Calculated properties

TlGaBi₂ (P4/mmm); SCAN; density of states within about 0.2 eV of the Fermi level 0.424 states/eV per atom
TaPtGe (P4/nmm), external pressure of 6 GPa; DFT-r2SCAN; density of states within about 0.2 eV of the Fermi level 0.631 states/eV per atom
AlAsS₄ (Cmmm); DFT-PBE; density of states within about 0.2 eV of the Fermi level 0.618 states/eV per atom
Sr₂NbTiO₆ (P4/mmm), +3% equibiaxial strain in (110); rev-vdW-DF2 (remark: doubtful: the k-mesh, or the interpolation on it, may be too coarse); density of states within about 0.2 eV of the Fermi level 0.202 states/eV per atom
CaCu5-type LaCo5 (P6/mmm), +1% uniaxial strain along [1-100], other dimensions held; DFT-PBEsol; density of states within about 0.2 eV of the Fermi level 1.590 states/eV per atom; spin polarisation near the Fermi level -79.77 %; largest spin moment on one atom 1.498 μB; energy relative to the unstrained cell 0.670 meV/atom; uniaxial stress, positive in tension 1.738 GPa; vs experimental value: unstrained LaCo5 (P6/mmm): ordered moment = 1.76 μB (for Co, 293 K, time-of-flight neutron powder diffraction)
hcp aluminum (P6₃/mmc); DFT-r2SCAN; density of states within about 0.2 eV of the Fermi level 0.386 states/eV per atom; mean Fermi velocity 15.20 10⁵ m/s; shear modulus (Hill average) 31.52 GPa; Young's modulus (Hill average) 84.62 GPa; elastic constant C11 150.2 GPa; elastic constant C12 69.78 GPa; vs experimental value: Al (Fm-3m): Young's modulus = 70.6 GPa (99.5% purity); Al (fcc, Fm-3m): shear modulus = 26.5 GPa (polycrystal)
Hf₆BSn₂ (P6̄2m), using the Ti₆BSn₂ cell parameters; WC+SOC; density of states within about 0.2 eV of the Fermi level 0.565 states/eV per atom
NbRu (R3̄m); LAK; density of states within about 0.2 eV of the Fermi level 1.147 states/eV per atom; mean Fermi velocity 4.450 10⁵ m/s
ordered W₀.₅Mo₀.₅N (Imm2); DFT-PBEsol; density of states within about 0.2 eV of the Fermi level 0.420 states/eV per atom
NiMo (P4/mmm), on the lattice of NiFe; DFT-PBEsol; density of states within about 0.2 eV of the Fermi level 0.889 states/eV per atom; mean Fermi velocity 4.612 10⁵ m/s; largest spin moment on one atom 0.000 μB
HfNbTi2Si4 (Pmmm); DFT-r2SCAN (remark: doubtful: the cell's symmetry or starting geometry may have kept it from a lower structure); density of states within about 0.2 eV of the Fermi level 0.525 states/eV per atom
L12 TiPt3 (Pm-3m); WC (remark: doubtful); density of states within about 0.2 eV of the Fermi level 0.370 states/eV per atom
Sn2Ge3Pb3 (P3m1); rVV10 (remark: doubtful); density of states within about 0.2 eV of the Fermi level 0.294 states/eV per atom
MoFeAl₆ (C2/m), +2.4% equibiaxial strain in (100); DFT-r2SCAN; density of states within about 0.2 eV of the Fermi level 0.392 states/eV per atom
L12 Pt₃Sn (Pm3̄m); DFT-r2SCAN; density of states within about 0.2 eV of the Fermi level 0.288 states/eV per atom; mean Fermi velocity 3.185 10⁵ m/s; shear modulus (Hill average) 66.75 GPa; Young's modulus (Hill average) 182.1 GPa; elastic constant C11 298.8 GPa; elastic constant C12 185.8 GPa
Nb₂Se₅ (I4/mmm); RPBE; density of states within about 0.2 eV of the Fermi level 0.559 states/eV per atom
hafnium diselenide (Fm3̄m); DFT-PBE; density of states within about 0.2 eV of the Fermi level 0.270 states/eV per atom; mean Fermi velocity 4.565 10⁵ m/s
Fe₂Co₂PdNi₃ (Pmm2), strained +3% in shear between [100] and [010]; DFT-PBE; density of states within about 0.2 eV of the Fermi level 0.730 states/eV per atom; spin polarisation near the Fermi level -56.79 %; largest spin moment on one atom 2.941 μB
AuGaSeTe (P-6m2), on the lattice of InGaSeTe; PBE+D3(BJ); density of states within about 0.2 eV of the Fermi level 0.357 states/eV per atom
titanium monocarbide (Fm3̄m), using the HfC cell parameters; DFT-PBEsol; density of states within about 0.2 eV of the Fermi level 0.178 states/eV per atom; mean Fermi velocity 5.304 10⁵ m/s; shear modulus (Hill average) 97.09 GPa; Young's modulus (Hill average) 218.0 GPa; elastic constant C11 175.9 GPa; elastic constant C12 56.57 GPa; vs experimental value: unstrained TiC (face centered cubic, Fm-3m): shear modulus = 186 GPa; unstrained TiC (phase not stated): Young's modulus = 450 GPa (fibre, tensile modulus)
Cu₃AsSe₄ (I4̄2m), +1.5% strain applied along the [100] axis; DFT-PBE; density of states within about 0.2 eV of the Fermi level 0.392 states/eV per atom; energy relative to the unstrained cell 0.662 meV/atom; uniaxial stress, positive in tension 0.639 GPa
VW3 (Cmmm), +1.6% biaxial strain in the (010) plane; AM05; density of states within about 0.2 eV of the Fermi level 0.483 states/eV per atom; mean Fermi velocity 5.935 10⁵ m/s; energy relative to the unstrained cell 10.69 meV/atom; mean in-plane stress, positive in tension 7.036 GPa
TaW₆Mo (P2/m); WC; density of states within about 0.2 eV of the Fermi level 0.430 states/eV per atom
Si4C (Cm), +0.5% biaxial strain in the (0001) plane; r2SCAN+D3(BJ); density of states within about 0.2 eV of the Fermi level 0.083 states/eV per atom
CSi₃ (P3m1), strained +1.8% in shear between [0001] and [11̄00]; DFT-PBEsol; density of states within about 0.2 eV of the Fermi level 0.251 states/eV per atom; mean Fermi velocity 5.726 10⁵ m/s; energy relative to the unstrained cell 0.856 meV/atom; shear stress 1.076 GPa
Ag₂In₂Bi (Cm); DFT-PBEsol (remark: doubtful: the k-mesh, or the interpolation on it, may be too coarse); density of states within about 0.2 eV of the Fermi level 0.383 states/eV per atom
MnTaN₂ (P6̄m2); DFT-PBE (remark: not the ground state); density of states within about 0.2 eV of the Fermi level 0.540 states/eV per atom; mean Fermi velocity 2.094 10⁵ m/s; spin polarisation near the Fermi level 25.08 %; largest spin moment on one atom 2.454 μB
Mo₂TiS₆ (C2/m); rev-vdW-DF2; density of states within about 0.2 eV of the Fermi level 0.340 states/eV per atom
LiCuSi (P6̄2m); WC; density of states within about 0.2 eV of the Fermi level 0.328 states/eV per atom
TaVCN (P3m1), +4.5% equibiaxial strain in (101̄0); DFT-PBEsol; density of states within about 0.2 eV of the Fermi level 0.733 states/eV per atom; mean Fermi velocity 2.629 10⁵ m/s; energy relative to the unstrained cell 81.52 meV/atom; mean in-plane stress, positive in tension 27.22 GPa
ordered Ge₀.₅Si₀.₅N (P6̄m2); rev-vdW-DF2; density of states within about 0.2 eV of the Fermi level 0.467 states/eV per atom; mean Fermi velocity 4.955 10⁵ m/s
CrNiTe2 (R3m); BLYP (remark: doubtful); density of states within about 0.2 eV of the Fermi level 0.859 states/eV per atom; mean Fermi velocity 3.218 10⁵ m/s; spin polarisation near the Fermi level 59.39 %; largest spin moment on one atom 3.794 μB